compound; symmetry; case; measured; functional; remark; result
Mg2Pt4Ag2B; I4/mmm, tetragonal; -; -; HISS; -; average DOS within approximately ±0.2 eV of the Fermi level 0.199 states/eV per atom
NaLiZrSe3; C2/m, monoclinic; (001) in-plane biaxial strain of -1.6%; -; DFT-r2SCAN; -; "energy relative to the unstrained structure 3.600 meV/atom; average in-plane stress (σxx + σyy)/2 (tensile > 0) -1.643 GPa"
Pb3Ge5; Amm2; -; -; PET-OMat-S (machine-learned potential); doubtful: it relaxed to a cell whose proportions differ from the given one's by over 8%; volume per atom 30.9 A^3/atom
SiGe9; I-4m2; -0.8% uniaxial strain along [110]; -; DFT-HSE06; -; "length of lattice vector a 3.990 angstrom; unit-cell edge length c 28.34 angstrom; ρ 5.019 g/cm³; avg. NN distance rNN 2.443 angstrom; shortest Ge nearest-neighbour distance 2.419 angstrom; distance from germanium to the furthest atom in its first coordination sphere 2.456 angstrom"
BeAg2SnTe4; I-42m, tetragonal; -; -; DFT-PBEsol; -; "average DOS within approximately ±0.2 eV of the Fermi level 0.207 states/eV per atom; GH 15.88 GPa; modulus of elasticity (Hill average) 42.98 GPa; elastic constant C11 60.32 GPa; elastic constant C12 41.99 GPa; elastic constant C13 42.18 GPa"
Zr2Mo3Al; R-3m, rhombohedral; lattice fixed to that of Zr2V3Al; -; DFT-PBEsol; doubtful; "ħω_p,c 3.747 eV; ρλ figure of merit for c-axis transport 18.01 10⁻¹⁶ Ω m²"
AgNCO; Cmcm, orthorhombic; (100) in-plane biaxial strain of -1%; -; MACE-MPA-0+D3(BJ) (machine-learned potential); without LO-TO splitting; highest-frequency Γ mode without LO–TO splitting 2047 cm^-1
CuBiW2O8; P1; -; -; DFT-r2SCAN; -; "frequency of the lowest Γ-point optical mode (negative values denote imaginary frequencies) 41.82 cm^-1; average high-frequency dielectric constant 6.020; long-wavelength index of refraction (isotropic average) 2.454"
Tl2AlH5; P4/mmm; -; -; RPA@r2SCAN; -; ΔEf 0.16 eV/atom
hcp elemental cadmium; -; -; volume = 21.59 Å³/atom (diffraction); DFT-PBEsol; -; volume per atom 21.1 A^3/atom
BaSrSn; F-43m, cubic; -; -; DFT-r2SCAN; -; conduction-band effective mass 0.96 mₑ
MgBe3Se4; P-43m, cubic; -; -; SOGGA; -; bulk elastic modulus 71 GPa